According to HSE06+D3, monoclinic ordered Zr0.5Ti0.5Se2 [P2/m, no. 10] has a V/N of 22.0 Å³ per atom. As measured, it has a volume of 23.13 Å³/atom (diffraction).